{"compound": "GaAlS3", "space_group": "Cm", "method": "DFT-PBEsol", "V/N [Å³ per atom]": 18.8}
{"compound": "rhombohedral Al₃LuO₆", "space_group": "No. 146", "method": "MACE-MPA-0+D3(BJ) (machine-learned potential)", "formation energy [eV per atom]": -3.36}
{"compound": "trigonal In₂PSb", "space_group": "No. 156", "method": "r2SCAN+D4", "D(E) averaged from about 0.2 eV below to about 0.2 eV above EF [states/eV per atom]": 0.025}
{"compound": "cubic CaCl₂ (calcium chloride)", "space_group": "No. 225", "system": "strained +3.38% in shear between [110] and [001]", "method": "HSE06@PBE", "theoretical Eg [eV]": 6.42, "observed": "unstrained CaCl2 (Pnnm): band gap = 10.5 eV (single crystal, XPS and quantum yield)"}
{"compound": "HfTiS4", "space_group": "P-3m1", "system": "-2% biaxial strain in the (0001) plane", "method": "optB88-vdW", "V/N [Å³ per atom]": 20.2}
{"compound": "B4 magnesium oxide", "system": "+0.75% (0001) biaxial strain", "method": "DFT-PBE", "remark": "without LO-TO splitting", "highest phonon wavenumber at q = 0 (without LO–TO splitting) [cm-1]": 517, "observed": "unstrained MgO (rocksalt, Fm-3m): highest zone-centre phonon = 396 cm⁻¹ (single crystal, 300 K, infrared spectroscopic ellipsometry)"}
{"compound": "trigonal AsGa₆N₃P₂", "space_group": "No. 156", "system": "-1.2% (0001) biaxial strain", "method": "DFT (LDA)", "D(E) averaged from about 0.4 eV below to about 0.4 eV above EF [states/eV per atom]": 0.080}
{"compound": "hexagonal GST-147", "method": "r2SCAN+rVV10", "V/N [Å³ per atom]": 31.8}
{"compound": "hexagonal CrNbSi", "space_group": "No. 189", "method": "PW91", "D(E) averaged from about 0.2 eV below to about 0.2 eV above EF [states/eV per atom]": 0.523}
{"compound": "CaF2", "space_group": "Fm-3m", "system": "+3% uniaxial strain along [001]", "method": "DFT-PBEsol", "V/N [Å³ per atom]": 13.5, "observed": "unstrained CaF2 (Fm-3m): volume = 13.59 Å³/atom (298 K, diffraction)"}
{"compound": "trigonal Al₂AsP", "space_group": "No. 156", "system": "+0.75% (0001) biaxial strain", "method": "HSE06@PBE", "theoretical minimum direct band gap [eV]": 2.904}
{"compound": "tetragonal CrO₈ReSr₄", "space_group": "No. 123", "method": "PBE+U", "lattice parameter along the a axis [Å]": 3.885, "lattice parameter c [Å]": 13.09}